Nb₂CoCuAl₄ (R3̄m, rhombohedral) was studied in r2SCAN, where its cell volume per atom equals 14.5 Å3/atom. ZrS (F4̄3m, cubic) was studied in PET-OMat-S (machine-learned potential), where its cell volume per atom equals 23.8 Å3/atom. In the lab, ZrS (P4/nmm) shows a volume of 19.88 Å³/atom (diffraction). ordered Cu₂Zn₀.₅Cd₀.₅GeSSe₃ (Cm, monoclinic) was studied in PBEsol, where its cell volume per atom equals 21.3 Å3/atom. Within SevenNet-l3i5 (machine-learned potential), Rb₂LaReN₄ (I4̄, tetragonal) (at a pressure of 1 GPa) (remark: doubtful: it relaxed to a cell whose proportions differ from the given one's by over 8%) is found to have a cell volume per atom of 20.8 Å3/atom. V₈CrW₃ (C2/m, monoclinic) was studied in MACE-MPA-0 (machine-learned potential), where its cell volume per atom equals 14.1 Å3/atom. Within HSE06, orthorhombic CdP₂ is found to have a cell volume per atom of 23.4 Å3/atom. In experiments on it, the volume is 23.07 Å³/atom (diffraction). C₆H₂Br₄ (P2₁/c, monoclinic) was studied in rVV10, where its cell volume per atom equals 17.2 Å3/atom. ordered Nb₀.₃Ta₀.₇ (C2/m, monoclinic) was studied in PET-MAD-S 1.6 (machine-learned potential), where its cell volume per atom equals 18.2 Å3/atom.